Calculated properties

crystal  symmetry  system  experiment  functional  V/N [Å³ per atom]
AgAlTe2  I-42d  at 4 GPa  AgAlTe2 (I-42d) at ambient pressure: volume = 29.31 Å³/atom (diffraction)  PET-MAD-S 1.6+D3(BJ) (machine-learned potential)  28
Ag3In2Ge  P6/mmm  -  -  HSE  22
MgYScPd2  I-4m2  -  -  HISS  21
In3Ga2AlAs6  P3m1  -  -  PET-MAD-S 1.6 (machine-learned potential)  26
Co2Sn2Ge  P-3m1  -  -  GGA-PBEsol  16
Mo2GaC MAX phase  -  +1% strain applied along the [1-100] axis  -  HSE  13
Ruddlesden-Popper Ba2SnO4  -  biaxially strained by +1.6% in the (001) plane  unstrained Ba2SnO4 (I4/mmm): volume = 16.17 Å³/atom (diffraction)  r²SCAN  17
MoRu2Cu  P4/mmm  -  -  r2SCAN+SOC  14